Computed values

When S5TaV [I4mm] (P = 2 GPa) is calculated with DFT-PBEsol, the a is 6.244 angstrom, the cell length c is 10.75 angstrom, the calculated density is 3.108 g/cm3, the average nearest-neighbour interatomic distance is 2.190 angstrom, the minimum first-shell coordination distance d_min of V is 2.132 angstrom and the maximum first-shell V–neighbour separation r_max is 2.211 angstrom.
We ran DFT-PBE on O3Sb2 [P-3m1] (P = 3 GPa) and found that its a is 3.797 angstrom, its cell length c is 5.666 angstrom, its calculated density is 6.844 g/cm3, its average nearest-neighbour interatomic distance is 2.268 angstrom and its average of the 7 shortest interatomic distances from the Sb site is 2.412 angstrom. When O3Sb2 (phase not stated) at ambient pressure is measured, the density is 5.76 g/cm³.
We ran DFT-PBEsol on LiInPI [R3m] (at 0.5 GPa) and found that its a is 4.040 angstrom, its cell length c is 20.33 angstrom, its calculated density is 4.848 g/cm3, its average nearest-neighbour interatomic distance is 2.698 angstrom, its minimum first-shell coordination distance d_min of P is 2.528 angstrom and its maximum first-shell P–neighbour separation r_max is 2.528 angstrom.
When Ga3In4Sb7 [R3m] is calculated with DFT-PBE, the a is 4.575 angstrom, the cell length c is 78.24 angstrom, the calculated density is 5.342 g/cm3 and the average nearest-neighbour interatomic distance is 2.766 angstrom.
When CuO2Sn [P4mm] ((001) plane strained biaxially by -1.2%) is calculated with PBE+D3(BJ), the a is 3.784 angstrom, the average nearest-neighbour interatomic distance is 2.010 angstrom, the minimum first-shell coordination distance d_min of O is 1.929 angstrom and the maximum first-shell O–neighbour separation r_max is 1.929 angstrom.
When emplectite (BiCuS2) is calculated with DFT-PBE, the a is 6.295 angstrom, the b-axis length is 3.956 angstrom, the cell length c is 14.48 angstrom, the calculated density is 6.200 g/cm3, the average nearest-neighbour interatomic distance is 2.389 angstrom and the minimum first-shell coordination distance d_min of Bi is 2.602 angstrom. Experimentally, it has a = 6.141, b = 3.919, c = 14.524 Å (diffraction, on the paper's own axes) and a density of 6.38 g/cm³ (emplectite).
When Cr2NaO13Ti6 [R-3] is calculated with PBE+U, the a is 7.808 angstrom and the cell length c is 14.01 angstrom.
We ran DFT-PBE on B2 RuV [Pm-3m] and found that its a is 3.006 angstrom, its calculated density is 9.296 g/cm3 and its average nearest-neighbour interatomic distance is 2.603 angstrom. Experimentally, it has a = 2.99 Å (diffraction).
When MgHfZr2 [Pmm2] (at 2 GPa) is calculated with DFT-PBEsol, the a is 3.041 angstrom, the b-axis length is 5.138 angstrom, the cell length c is 5.469 angstrom, the calculated density is 7.487 g/cm3, the average nearest-neighbour interatomic distance is 3.041 angstrom and the minimum first-shell coordination distance d_min of Zr is 3.041 angstrom.
When BaFe2P2 [I4/mmm] (P = 10 GPa) is calculated with DFT-PBEsol, the a is 3.723 angstrom, the cell length c is 11.51 angstrom, the calculated density is 6.473 g/cm3, the average nearest-neighbour interatomic distance is 2.363 angstrom, the minimum first-shell coordination distance d_min of Ba is 3.180 angstrom and the maximum first-shell Ba–neighbour separation r_max is 3.971 angstrom. When BaFe2P2 (I4/mmm) at ambient pressure is measured, a = 3.84, c = 12.442 Å.
When Al4N6ScY [Cm] ((001) plane strained biaxially by -1.5%) is calculated with DFT-r2SCAN, the a is 15.44 angstrom, the b-axis length is 2.969 angstrom, the cell length c is 5.542 angstrom, the calculated density is 4.473 g/cm3, the average nearest-neighbour interatomic distance is 2.023 angstrom and the minimum first-shell coordination distance d_min of Sc is 2.111 angstrom.
We ran DFT-PBE on AuCuSn2 [P-3m1] ((0001) plane strained biaxially by +1.6%) and found that its a is 4.379 angstrom, its cell length c is 5.284 angstrom, its calculated density is 9.423 g/cm3, its average nearest-neighbour interatomic distance is 2.724 angstrom, its minimum first-shell coordination distance d_min of Cu is 2.642 angstrom and its maximum first-shell Cu–neighbour separation r_max is 2.805 angstrom. Measurements on unstrained AuCuSn2 (P-3m1) find a = 4.26, c = 5.269 Å (single crystal, X-ray diffraction).
We ran DFT-PBEsol on V2Ir3Cu3 [P-4m2] (at 10 GPa) and found that its a is 3.634 angstrom, its cell length c is 7.483 angstrom, its calculated density is 14.61 g/cm3, its average nearest-neighbour interatomic distance is 2.558 angstrom, its minimum first-shell coordination distance d_min of V is 2.547 angstrom and its maximum first-shell V–neighbour separation r_max is 2.670 angstrom.
We ran DFT-PBE on ordered BaZr0.5Ti0.5O3 [P4/mmm] and found that its a is 5.830 angstrom, its cell length c is 4.160 angstrom, its calculated density is 5.986 g/cm3, its average nearest-neighbour interatomic distance is 2.206 angstrom, its minimum first-shell coordination distance d_min of Zr is 2.080 angstrom and its maximum first-shell Zr–neighbour separation r_max is 2.125 angstrom.
We ran PBE+U on LiNiO4Pt [Pmc21] and found that its a is 3.041 angstrom, its b-axis length is 4.969 angstrom and its cell length c is 9.705 angstrom.
When ordered CdSe0.5Te0.5 [R3m] ((0001) plane strained biaxially by +1.5%) is calculated with DFT-PBEsol, the a is 4.518 angstrom, the cell length c is 21.52 angstrom, the calculated density is 5.651 g/cm3, the average nearest-neighbour interatomic distance is 2.694 angstrom, the minimum first-shell coordination distance d_min of Te is 2.790 angstrom and the maximum first-shell Te–neighbour separation r_max is 2.814 angstrom.
When BaNi2AsSb [I4mm] (+3% uniaxial strain along [001]) is calculated with DFT-PBEsol, the a is 4.229 angstrom, the cell length c is 11.84 angstrom, the calculated density is 7.081 g/cm3, the average nearest-neighbour interatomic distance is 2.595 angstrom, the minimum first-shell coordination distance d_min of Ni is 2.338 angstrom and the maximum first-shell Ni–neighbour separation r_max is 2.498 angstrom.
We ran DFT (LDA) on fluorite CaF2 and found that its a is 5.326 angstrom, its calculated density is 3.433 g/cm3, its average nearest-neighbour interatomic distance is 2.306 angstrom, its minimum first-shell coordination distance d_min of Ca is 2.306 angstrom and its maximum first-shell Ca–neighbour separation r_max is 2.306 angstrom. Experimentally, CaF2 (Fm-3m) has a = 5.45 Å and a density of 3.18 g/cm³ (natural).
When Mg2MnCo [P63cm] is calculated with DFT-PBE, the a is 7.577 angstrom and the cell length c is 7.768 angstrom.
We ran DFT-PBE on C2NbSi [P3m1] and found that its a is 3.218 angstrom, its cell length c is 11.01 angstrom, its calculated density is 4.875 g/cm3, its average nearest-neighbour interatomic distance is 1.974 angstrom, its minimum first-shell coordination distance d_min of C is 1.918 angstrom and its maximum first-shell C–neighbour separation r_max is 2.090 angstrom.
When S3Sb2 [C2/m] (P = 2 GPa) is calculated with PBE+D3(BJ), the a is 13.79 angstrom, the b-axis length is 3.772 angstrom, the cell length c is 8.543 angstrom, the calculated density is 5.093 g/cm3, the average nearest-neighbour interatomic distance is 2.520 angstrom and the average first-shell bond length around the S site is 2.707 angstrom. Measurements on S3Sb2 (stibnite, Pnma) at ambient pressure find a density of 4.6276 g/cm³ (298 K, X-ray diffraction).
We ran rev-vdW-DF2 on ordered Ge0.5Si0.5C [P-6m2] (P = 4 GPa) and found that its a is 3.154 angstrom, its cell length c is 6.309 angstrom, its calculated density is 3.811 g/cm3, its average nearest-neighbour interatomic distance is 1.821 angstrom, its minimum first-shell coordination distance d_min of Ge is 1.821 angstrom and its maximum first-shell Ge–neighbour separation r_max is 1.821 angstrom.
We ran DFT-PBEsol on Al2CuRu [Amm2] ((001) plane strained biaxially by -2%) and found that its a is 2.967 angstrom, its b-axis length is 5.834 angstrom, its cell length c is 17.88 angstrom, its calculated density is 7.036 g/cm3, its average nearest-neighbour interatomic distance is 2.535 angstrom and its minimum first-shell coordination distance d_min of Cu is 2.562 angstrom.
When B11 CuTi is calculated with DFT-PBEsol, the a is 3.077 angstrom, the cell length c is 5.840 angstrom, the calculated density is 6.690 g/cm3 and the average nearest-neighbour interatomic distance is 2.566 angstrom. Experimentally, it has a = 3.12, c = 5.9 Å (γ, B11). Experimentally, CuTi (amorphous) has a density of 6.25 g/cm³.
We ran PBE+U on F7K2Mn2Na [I4/mmm] and found that its a is 4.225 angstrom and its cell length c is 21.71 angstrom.
We ran DFT-PBE on AsCaNaO4 [Pnma] and found that its a is 11.61 angstrom, its b-axis length is 6.727 angstrom, its cell length c is 5.301 angstrom, its calculated density is 3.241 g/cm3, its average nearest-neighbour interatomic distance is 1.901 angstrom and its minimum first-shell coordination distance d_min of O is 1.701 angstrom. Measurements on it find a = 11.486, b = 6.662, c = 5.241 Å (173 K, diffraction, on the paper's own axes).
When CoMnNi2 [Pmmm] (+1% [100] uniaxial strain) is calculated with DFT-PBEsol, the a is 2.486 angstrom, the b-axis length is 3.486 angstrom, the cell length c is 4.944 angstrom, the calculated density is 8.962 g/cm3, the average nearest-neighbour interatomic distance is 2.443 angstrom and the minimum first-shell coordination distance d_min of Co is 2.459 angstrom.
When 1T-Se2Sn (+2% [1-100] uniaxial strain) is calculated with PBE+D3(BJ), the a is 3.896 angstrom, the cell length c is 5.946 angstrom, the calculated density is 5.948 g/cm3, the average nearest-neighbour interatomic distance is 2.732 angstrom, the minimum first-shell coordination distance d_min of Sn is 2.732 angstrom and the maximum first-shell Sn–neighbour separation r_max is 2.757 angstrom. Measurements on unstrained Se2Sn (P-3m1) find a = 3.811, c = 6.137 Å (powder X-ray diffraction). Measurements on unstrained Se2Sn (trigonal, P-3m1) find a density of 6.01 g/cm³.
We ran DFT-PBE on Al6CoIr5 [Cmmm] (-1% [100] uniaxial strain) and found that its a is 4.199 angstrom, its b-axis length is 12.75 angstrom, its cell length c is 5.995 angstrom, its calculated density is 12.23 g/cm3, its average nearest-neighbour interatomic distance is 2.563 angstrom and its minimum first-shell coordination distance d_min of Co is 2.551 angstrom.
When KNaPbN2 [P-4m2] (-0.75% uniaxial strain along [110]) is calculated with DFT-PBE, the a is 4.087 angstrom, the cell length c is 6.455 angstrom, the calculated density is 4.579 g/cm3, the average nearest-neighbour interatomic distance is 2.462 angstrom, the minimum first-shell coordination distance d_min of Pb is 2.351 angstrom and the maximum first-shell Pb–neighbour separation r_max is 2.351 angstrom.
We ran DFT-PBEsol on Ag2KPS4 [I-42m] (P = 6 GPa) and found that its a is 6.480 angstrom, its cell length c is 7.389 angstrom, its calculated density is 4.432 g/cm3, its average nearest-neighbour interatomic distance is 2.274 angstrom, its minimum first-shell coordination distance d_min of Ag is 2.481 angstrom and its maximum first-shell Ag–neighbour separation r_max is 2.481 angstrom. As measured, Ag2KPS4 (I-42m) at ambient pressure has a = 6.598, c = 8.155 Å (single crystal, 293 K, single-crystal X-ray diffraction).
When Al3B2Mn4 [P4/mmm] is calculated with DFT-PBE, the a is 8.250 angstrom and the cell length c is 2.824 angstrom.